Simulation summary

formula  symmetry  case  lab value  method  remark  result
copper(II) tetracyanidoborate  -  P_N defect (site 1 of 3) in a sheet, 1 of 8 replaced  -  HSE12  -  calculated largest energy gap near the Fermi level 4.471 eV; calculated ε(lowest unoccupied) − ε(highest occupied) 4.471 eV; net spin magnetisation per cell 1 Bohr magnetons; highest spin magnetic moment among all atomic sites 0.835 Bohr magnetons
cesium indium fluoride CsInF3  #148  -  -  HSE06  -  calculated largest energy gap near the Fermi level 3.949 eV; calculated ε(lowest unoccupied) − ε(highest occupied) 3.949 eV
Bi4As2S3  P-3m1  neutral As-on-S antisite (6-fold site), 36-atom cell  -  TASK  -  calculated largest energy gap near the Fermi level 1.160 eV; calculated ε(lowest unoccupied) − ε(highest occupied) 0.000 eV
zinc(II) sulfide  #8  -  ZnS (β, F-43m): band gap = 3.54 eV (300 K)  HSE06  -  calculated largest energy gap near the Fermi level 3.441 eV; calculated ε(lowest unoccupied) − ε(highest occupied) 3.441 eV
Al3As2InP2  #8  Sb_P defect (next to 3 Al and 1 In), 1 of 8 replaced  -  r2SCAN+D3(BJ)  -  calculated largest energy gap near the Fermi level 1.767 eV; calculated ε(lowest unoccupied) − ε(highest occupied) 1.767 eV
Na3O3SV  #161  -  -  HSE06  -  calculated largest energy gap near the Fermi level 4.304 eV; calculated ε(lowest unoccupied) − ε(highest occupied) 4.304 eV
anatase TiO2  I41/amd  -  band gap = 3.2 eV (anatase)  r²SCAN  -  calculated largest energy gap near the Fermi level 2.531 eV; calculated ε(lowest unoccupied) − ε(highest occupied) 2.531 eV
cubic antiperovskite Ca3GeO  Pm-3m  -  Ca3GeO (Imma): band gap = 0.8 eV (powder, diffuse reflectance)  HSE06  -  calculated largest energy gap near the Fermi level 0.486 eV; calculated ε(lowest unoccupied) − ε(highest occupied) 0.486 eV
clinopyroxene magnesium metagermanate  #15  -  MgGeO3 (Pbca): optical gap = 5.68 eV (polycrystal, 295 K, diffuse reflectance)  r2SCAN+rVV10  -  calculated largest energy gap near the Fermi level 3.299 eV; calculated ε(lowest unoccupied) − ε(highest occupied) 3.299 eV
KNiAu3C6N6  P312  -  -  GW (G₀W₀@r2SCAN)  -  calculated largest energy gap near the Fermi level 3.545 eV; calculated ε(lowest unoccupied) − ε(highest occupied) 3.545 eV
tantalum vanadium oxide Ta3V3O13  #8  -  -  r²SCAN  doubtful  calculated largest energy gap near the Fermi level 1.404 eV
Cd5S4Se  #82  V_Cd (q = 0) defect (next to 4 S), 30-atom host supercell  -  RS-DDH  -  calculated largest energy gap near the Fermi level 1.582 eV; highest spin magnetic moment among all atomic sites 0.164 Bohr magnetons
alpha-lanthanum metaborate  -  H_O defect (site 1 of 3), 1 of 36 replaced  -  r2SCAN+D4  -  calculated largest energy gap near the Fermi level 2.844 eV; calculated ε(lowest unoccupied) − ε(highest occupied) 1.967 eV
magnesium cadmium mercury sulfide MgCd2Hg2S5  #119  -  -  HSE06  -  calculated largest energy gap near the Fermi level 1.722 eV; calculated ε(lowest unoccupied) − ε(highest occupied) 1.722 eV
strontium metatantalate  #62  K_Sr defect, 1 of 4 replaced  undoped SrTa2O6 (Pnma): band gap = 4.4 eV (powder, diffuse-reflection absorption spectroscopy)  HSE06  -  calculated largest energy gap near the Fermi level 2.765 eV; calculated ε(lowest unoccupied) − ε(highest occupied) 1.784 eV; net spin magnetisation per cell 1 Bohr magnetons; highest spin magnetic moment among all atomic sites 0.765 Bohr magnetons
strontium silver gold oxide Sr2AgAuO4  #12  -  -  optB88-vdW  -  calculated largest energy gap near the Fermi level 1.549 eV; calculated ε(lowest unoccupied) − ε(highest occupied) 1.549 eV
lanthanum iridium oxide La6IrO12  #148  La_i (q = 0) defect, 38-atom host supercell  -  HSE06  -  calculated largest energy gap near the Fermi level 1.802 eV; calculated ε(lowest unoccupied) − ε(highest occupied) 0.921 eV; net spin magnetisation per cell 3 Bohr magnetons; highest spin magnetic moment among all atomic sites 1.254 Bohr magnetons
SeTe3Zn4  #25  -  -  HSE06  -  calculated largest energy gap near the Fermi level 1.925 eV; calculated ε(lowest unoccupied) − ε(highest occupied) 1.925 eV
magnesium tin zinc oxide MgSn2ZnO4  #6  Mg_Sn (q = 0) defect (site 1 of 2), 32-atom host supercell  -  PBEsol+D3  -  calculated largest energy gap near the Fermi level 1.752 eV; calculated ε(lowest unoccupied) − ε(highest occupied) 1.752 eV
scheelite-type YVO4  I41/a  H substituting for O, 12.5% H  undoped YVO4 (I41/amd): band gap = 3.8 eV  WC  doubtful  calculated largest energy gap near the Fermi level 2.443 eV
As3Ga7P3Sb  #44  Fe_Ga defect (site 7 of 7), 1 of 14 replaced  -  HSE06  doubtful  calculated largest energy gap near the Fermi level 0.488 eV
SSb2Sn2Te4  #164  -  -  TPSSh  -  calculated largest energy gap near the Fermi level 0.449 eV; calculated ε(lowest unoccupied) − ε(highest occupied) 0.449 eV
Bi2Sb4Te9  #156  -  -  HSE06+D3(BJ)  -  calculated largest energy gap near the Fermi level 0.578 eV; calculated ε(lowest unoccupied) − ε(highest occupied) 0.578 eV
GeN4SnZn2  #31  P_N defect (site 1 of 3), 1 of 16 replaced  -  r2SCAN+D3(BJ)-ATM  -  calculated largest energy gap near the Fermi level 0.615 eV; calculated ε(lowest unoccupied) − ε(highest occupied) 0.615 eV